DFT results

Task: estimate the r2SCAN result for LaTaO4 (lanthanum orthotantalate) (P2/c, monoclinic) (remark: doubtful: it includes the strain energy of another functional's geometry).
Answer: enthalpy of formation -3.56 eV atom⁻¹

Task: estimate the PW91 result for Y2MoN2O2 (P-6m2, hexagonal) (pressure: 2.5 GPa).
Answer: DOS within ~0.2 eV of EF 0.272 states/eV per atom, near-EF spin polarization -33.94 % and maximum spin magnetic moment on a single atom 0.878 μ_B

Experiment gives Zn0.6Mg0.4O (alloy, wurtzite, P63mc) an optical gap of 4.35 eV (film, 298 K, direct-gap plot, excitonic edge, barrier layer, optical transmittance).
Q: What does HSE06@PBE give for Mg2Zn3O5 (Imm2) (+3% biaxial strain in the (010) plane)?
A: The theoretical Eg^dir is 3.112 eV.

Task: estimate the PBEsol result for Zr10AlPb6Sn (P-31m, trigonal) (uniaxial [11-20] strain of +2.25%).
Answer: DOS within ~0.4 eV of EF 0.616 states/eV per atom, energy relative to the unstrained structure 5.669 meV/atom and σ (uniaxial, tension positive) 3.623 GPa

Task: estimate the PET-MAD-S 1.6 (machine-learned potential) result for ZnSiN2 (P3m1) (+3% biaxial strain in the (11-20) plane, other dimensions held) (remark: without LO-TO splitting).
Answer: highest-frequency Γ mode without LO–TO splitting 970 1/cm

Task: estimate the PBE result for InScAl2N4 (P3m1) (at 3 GPa).
Answer: low-frequency dielectric constant 11.1

When unstrained SiO2 (C2/c) is measured, the volume is 17.22 Å³/atom (diffraction).
Q: What does Vashishta (force field) give for SiO2 (silicon(IV) oxide) (C2/c, monoclinic) (biaxially strained by -1.5% in the (001) plane)?
A: The volume is 13.9 Å³/atom.

Task: estimate the PBEsol result for HfVTi2O8 (Cmmm, orthorhombic) (uniaxial [100] strain of -0.8%).
Answer: maximum spin magnetic moment on a single atom 0.864 μ_B, energy relative to the unstrained structure 0.954 meV/atom and σ (uniaxial, tension positive) -3.263 GPa

Q: What does PBE0 give for Ga2Al2PSb3 (Pm, monoclinic) (biaxially strained by +2.25% in the (001) plane)?
A: The theoretical Eg^dir is 0.976 eV.

Experimentally, SrTiO3 (Pm-3m) has a formation enthalpy of -1653 kJ/mol (perovskite, galvanic cell measurements).
Task: estimate the PBE result for cubic perovskite strontium titanium trioxide.
Answer: enthalpy of formation -3.12 eV atom⁻¹

In experiments on unstrained Li3N (P6/mmm), the static permittivity is 6 (along c, infrared reflectivity).
Task: estimate the PBE result for α-trilithium nitride (biaxially strained by +2% in the (0001) plane) (remark: doubtful).
Answer: low-frequency dielectric constant 11.9

Task: estimate the PBE result for SnZnSe2 (R-3m, rhombohedral).
Answer: density ρ 6.066 g/cm3, mean nearest-neighbor separation 2.802 Å, cell parameter a 4.042 Å, cell parameter along the c axis 19.85 Å and average nearest-neighbor distance at the 6-coordinate Sn site 2.996 Å

Q: What does PET-OMat-S (machine-learned potential) give for Ni2MnSi (Fm-3m, cubic)?
A: The volume is 11.5 Å³/atom.

In the lab, unstrained ZrO2 (tetragonal, P42/nmc) shows a band gap of 5.8 eV.
Task: estimate the GW (G0W0@PBE) result for ZrO2 (P42/nmc) (-3% biaxial strain in the (100) plane).
Answer: theoretical band gap Eg 5.31 eV

Task: estimate the PW91 result for LuAu2B2C (I4/mmm, tetragonal).
Answer: enthalpy of formation -0.07 eV atom⁻¹

When SrO (Fm-3m) is measured, the formation enthalpy is -592 kJ/mol (NaCl type, 298 K).
Task: estimate the PBE+D3 result for rock-salt strontium monoxide.
Answer: enthalpy of formation -2.80 eV atom⁻¹